Simulation summary

Q: What does GGA-PBE give for InGaN2 (Cm)?
A: The formation energy per atom is -0.28 eV atom⁻¹.

Task: estimate the DFT-LDA result for Ni8PtFe2Mn (Pmm2) (remark: doubtful: it includes the strain energy of another functional's geometry).
Answer: formation energy per atom -0.06 eV atom⁻¹

Q: What does PBE+D3(BJ) give for TaBiC2 (P3m1)?
A: The formation energy per atom is 0.76 eV atom⁻¹.

Q: What does GGA-PBE give for NiPtV (C2/c) (remark: doubtful: it includes the strain energy of another functional's geometry)?
A: The formation energy per atom is -0.43 eV atom⁻¹.

Q: What does WC give for NiPt2Fe (P4/mmm)?
A: The formation energy per atom is -0.15 eV atom⁻¹.

Q: What does GGA-PBEsol give for MnFeSn4 (I422)?
A: The formation energy per atom is -0.06 eV atom⁻¹.

Task: estimate the GGA-PBE result for CuAl2Co (P-6m2).
Answer: formation energy per atom -0.21 eV atom⁻¹

Q: What does rev-vdW-DF2 give for MoVSe2Te2 (P3m1)?
A: The formation energy per atom is -0.48 eV atom⁻¹.

Task: estimate the GGA-PBE result for Zr3NbN4 (Cmmm).
Answer: formation energy per atom -1.57 eV atom⁻¹

Task: estimate the GGA-PBE result for RuTiBa2O6 (C2/m).
Answer: formation energy per atom -2.29 eV atom⁻¹

Q: What does revPBE give for Mo3NbTaAg (Cmm2) (remark: doubtful: it includes the strain energy of another functional's geometry)?
A: The formation energy per atom is 0.17 eV atom⁻¹.

Q: What does GGA-PBEsol give for Ga6SbPS4 (C2/m)?
A: The formation energy per atom is -0.40 eV atom⁻¹.

Q: What does GGA-PBEsol give for ScYSi2O7 (C2/m) (C2 ordered phase, 67% dissimilar pairs) (remark: doubtful: it includes the strain energy of another functional's geometry)?
A: The formation energy per atom is -3.30 eV atom⁻¹.

Task: estimate the r²SCAN result for AgInO (Cmme).
Answer: formation energy per atom -0.38 eV atom⁻¹

Task: estimate the r²SCAN result for ScBiO3 (I4/mcm).
Answer: formation energy per atom -2.40 eV atom⁻¹

Task: estimate the PET-OMAD-S (machine-learned potential) result for AlIn2As3 (P-3m1).
Answer: formation energy per atom -0.11 eV atom⁻¹

Task: estimate the SCAN result for Mo2ZrHfO8 (C222) (remark: doubtful: it includes the strain energy of another functional's geometry).
Answer: formation energy per atom -2.86 eV atom⁻¹

Task: estimate the DFT-LDA result for CdCaCl4 (C2/m) (remark: doubtful: it includes the strain energy of another functional's geometry).
Answer: formation energy per atom -1.90 eV atom⁻¹

Q: What does DFT-LDA give for AlGdO3 (P3m1)?
A: The formation energy per atom is -3.32 eV atom⁻¹.
Experiment gives AlGdO3 (perovskite, Pnma) a formation enthalpy of -1785 kJ/mol (298 K).

Q: What does PBEsol+D3(BJ) give for NaO3Cl (P2_1/m) (remark: doubtful: it includes the strain energy of another functional's geometry)?
A: The formation energy per atom is -0.79 eV atom⁻¹.
Experiment gives NaO3Cl (P213) a formation enthalpy of -365.8 kJ/mol, or -0.7582 eV/atom (298.15 K, National Bureau of Standards evaluation of thermochemical measurements).

Task: estimate the GGA-PBE result for V3InO6 (R3) (spins ferromagnetic).
Answer: formation energy per atom -1.89 eV atom⁻¹

Task: estimate the GGA-PBE result for double perovskite Ba2LiReO6 (Fm-3m).
Answer: formation energy per atom -2.37 eV atom⁻¹

Q: What does DFT-LDA give for NiPdFeMn (P4mm) (remark: doubtful: it relaxed to a cell whose proportions differ from the given one's by over 8%)?
A: The formation energy per atom is 0.11 eV atom⁻¹.

Task: estimate the rSCAN result for Ti3ZrSi3Ge (Pm) (remark: doubtful: it includes the strain energy of another functional's geometry).
Answer: formation energy per atom -0.79 eV atom⁻¹